Within HSE06 hybrid DFT, BeCu2SiS4 (space group I-42m, No. 121) is found to have a theoretical max. energy gap near E_F of 2.756 eV and a theoretical occupied-unoccupied gap of 2.756 eV. Cu substituting for Li in ferroelectric LiNbO3 (space group R3c) (7.14% Cu) was studied in evGW0@PBEsol, where its theoretical max. energy gap near E_F equals 3.596 eV and its theoretical occupied-unoccupied gap equals 3.596 eV. In experiments on undoped LiNbO3 (trigonal, R3c), the band gap is 4.2 eV (single crystal). Within HSE06+D3(BJ), La2PbCl2 (space group P-3m1, No. 164) is found to have a theoretical max. energy gap near E_F of 0.720 eV and a theoretical occupied-unoccupied gap of 0.720 eV. A neutral vacant Te site (site 2 of 2) in ordered ZnSe0.25Te0.75 (space group Pmm2, No. 25) (supercell of 32 atoms) was studied in DD-RSH-CAM, where its theoretical max. energy gap near E_F equals 2.370 eV and its theoretical occupied-unoccupied gap equals 2.370 eV. Within HSE06 hybrid DFT, Al substituting for Hg in K2HgSiTe4 (space group I-42m) (1 in 4) is found to have a theoretical max. energy gap near E_F of 1.310 eV and a theoretical occupied-unoccupied gap of 0.000 eV. Sb2STe2 (space group P-1, No. 2) was studied in HSE06+D3(BJ), where its theoretical max. energy gap near E_F equals 0.400 eV and its theoretical occupied-unoccupied gap equals 0.400 eV. Within HSE06 hybrid DFT, Rh substituting for Ni in BaCo3NiO8 (space group R-3m) (1 in 4) (remark: doubtful) is found to have a theoretical max. energy gap near E_F of 0.604 eV and a theoretical occupied-unoccupied gap of 0.604 eV. Within M05, K2NaCrH6 (space group Fm-3m, No. 225) is found to have a theoretical max. energy gap near E_F of 4.862 eV, a theoretical occupied-unoccupied gap of 4.862 eV and a maximum local spin moment of 3.140 Bohr magnetons. Within HISS, a S-on-Se substitution in P2Se (space group P2_1/m, No. 11) (on 1 of 8 sublattice sites) is found to have a theoretical max. energy gap near E_F of 0.848 eV and a theoretical occupied-unoccupied gap of 0.848 eV. A neutral Ti interstitial defect in tantalum(V) oxide (space group Cmmm, No. 65) (supercell of 28 atoms) was studied in DD-r2SCANH, where its theoretical max. energy gap near E_F equals 2.683 eV and its theoretical occupied-unoccupied gap equals 1.692 eV. When undoped Ta2O5 (Amm2) is measured, the band gap is 4.0 eV (powder, diffuse reflectance). A N-on-S substitution (site 5 of 7) in ordered W0.6Mo0.4S1.4Se0.6 (space group Cm, No. 8) (on 1 of 14 sublattice sites) was studied in HSE06+D3(BJ), where its theoretical max. energy gap near E_F equals 0.858 eV and its theoretical occupied-unoccupied gap equals 0.000 eV. Within DD-RSH-CAM, a neutral vacant S site (site 3 of 3) in TiSn3S6Se2 (space group P-3m1, No. 164) (supercell of 36 atoms) (remark: doubtful) is found to have a theoretical max. energy gap near E_F of 0.569 eV. MgCdZn2O4 (space group I-4m2) was studied in HSE06 hybrid DFT, where its theoretical max. energy gap near E_F equals 1.851 eV and its theoretical occupied-unoccupied gap equals 1.851 eV. Within r2SCAN0, a P-on-O substitution (site 1 of 4) in vesignieite BaH2Cu3V2O10 (space group C2/m, No. 12) (on 1 of 20 sublattice sites) (remark: not the ground state; doubtful) is found to have a theoretical max. energy gap near E_F of 2.373 eV, a theoretical occupied-unoccupied gap of 2.373 eV, a total spin moment per cell of 3 Bohr magnetons and a maximum local spin moment of 0.802 Bohr magnetons. Ru2As3P (space group Pm) was studied in PBE0+SOC (remark: doubtful: the k-points may have missed a band edge, or a crossing of bands), where its theoretical max. energy gap near E_F equals 1.567 eV and its theoretical occupied-unoccupied gap equals 1.567 eV. A neutral Ge-on-Ca antisite defect in Ca6GeO8 (space group Fm-3m, No. 225) (supercell of 30 atoms) was studied in r2SCAN meta-GGA, where its theoretical max. energy gap near E_F equals 2.011 eV and its theoretical occupied-unoccupied gap equals 2.011 eV. Y6Sc6ON11 (space group C2, No. 5) (pair arrangement: intermediate) was studied in HSE06 hybrid DFT, where its theoretical max. energy gap near E_F equals 1.002 eV and its theoretical occupied-unoccupied gap equals 0.000 eV. A Rb-on-Cs substitution in cesium tetrachloropalladate(II) (space group P4/mmm, No. 123) (8.33% Rb doping) was studied in HSE06 hybrid DFT, where its theoretical max. energy gap near E_F equals 3.420 eV and its theoretical occupied-unoccupied gap equals 3.420 eV. W substituting for Re in LiBa2ReN4 (space group P21/m) (1 in 4) was studied in r2SCAN+D3(BJ), where its theoretical max. energy gap near E_F equals 1.688 eV and its theoretical occupied-unoccupied gap equals 0.398 eV. Within DFT (PBEsol), a S-on-N substitution in SrTaNO2 (space group P4mm, No. 99) (on 1 of 6 sublattice sites) is found to have a theoretical max. energy gap near E_F of 1.542 eV and a theoretical occupied-unoccupied gap of 0.000 eV. Experimentally, undoped SrTaNO2 (I4/mcm) has a band gap of 2.1 eV. A neutral vacant Sn site in MgSnO2 (space group Aem2, No. 39) (supercell of 32 atoms) was studied in HISS, where its theoretical max. energy gap near E_F equals 2.581 eV and its theoretical occupied-unoccupied gap equals 2.581 eV. open-framework Si (Si24) (space group Cmcm) was studied in rev-vdW-DF2, where its theoretical max. energy gap near E_F equals 0.502 eV and its theoretical occupied-unoccupied gap equals 0.502 eV. Measurements on it find a band gap of 1.3 eV (orthorhombic o-Si24 (CAS zeolite type), quasidirect, approximate). A neutral vacant Se site in ordered KNaS0.5Se0.5 (space group P4mm, No. 99) (supercell of 48 atoms) was studied in DD-r2SCANH (remark: doubtful), where its theoretical max. energy gap near E_F equals 2.372 eV. CdHgTe2 (space group I-42d) was studied in r2SCAN meta-GGA, where its theoretical max. energy gap near E_F equals 0.283 eV and its theoretical occupied-unoccupied gap equals 0.283 eV. Within HSE06 hybrid DFT, a Sn-on-Sb substitution (site 3 of 3) in Ga6AlAsSb6 (space group Imm2, No. 44) (on 1 of 12 sublattice sites) is found to have a theoretical max. energy gap near E_F of 0.543 eV and a theoretical occupied-unoccupied gap of 0.000 eV. Within AM05, a Re-on-Os substitution in Li4OsH6 (space group R-3c, No. 167) (on 1 of 4 sublattice sites) is found to have a theoretical max. energy gap near E_F of 2.113 eV and a theoretical occupied-unoccupied gap of 0.000 eV. A S-on-O substitution in 3R-copper indium oxide (3.12% S doping) was studied in DD-r2SCANH (remark: doubtful: differences from other cells or methods may come from unequal k-meshes, smearings or other settings), where its theoretical max. energy gap near E_F equals 2.398 eV and its theoretical occupied-unoccupied gap equals 2.398 eV. Within GFN1-xTB (tight binding), a Se-on-Ti substitution in ramsdellite-type titania (on 1 of 8 sublattice sites) is found to have a theoretical max. energy gap near E_F of 1.570 eV and a theoretical occupied-unoccupied gap of 1.570 eV. In experiments on undoped TiO2 (phase not stated), the band gap is 3.2 eV (bulk). K2CoV2O7 (space group P-421m) was studied in r2SCAN meta-GGA, where its theoretical max. energy gap near E_F equals 1.601 eV and its theoretical occupied-unoccupied gap equals 1.601 eV. An O-on-S substitution (site 2 of 3) in copper zinc silicon sulfide (space group Pmn2_1, No. 31) (on 1 of 16 sublattice sites) was studied in HSE06 hybrid DFT, where its theoretical max. energy gap near E_F equals 2.618 eV and its theoretical occupied-unoccupied gap equals 2.618 eV. When undoped Cu2ZnSiS4 (orthorhombic, wurtzite-derived, Pmn21) is measured, the band gap is 3.04 eV. Within HSE06 hybrid DFT, a Br-on-S substitution (site 2 of 3) in lithium orthothiophosphate (space group Pmn2_1, No. 31) (on 1 of 16 sublattice sites) is found to have a theoretical max. energy gap near E_F of 1.631 eV, a theoretical occupied-unoccupied gap of 1.631 eV, a total spin moment per cell of 1 Bohr magnetons and a maximum local spin moment of 0.278 Bohr magnetons. Within HSE06 hybrid DFT, a Sb-on-Te substitution in ordered GeS0.5Se0.25Te0.25 (space group Cc, No. 9) (on 1 of 4 sublattice sites) is found to have a theoretical max. energy gap near E_F of 0.618 eV and a theoretical occupied-unoccupied gap of 0.000 eV.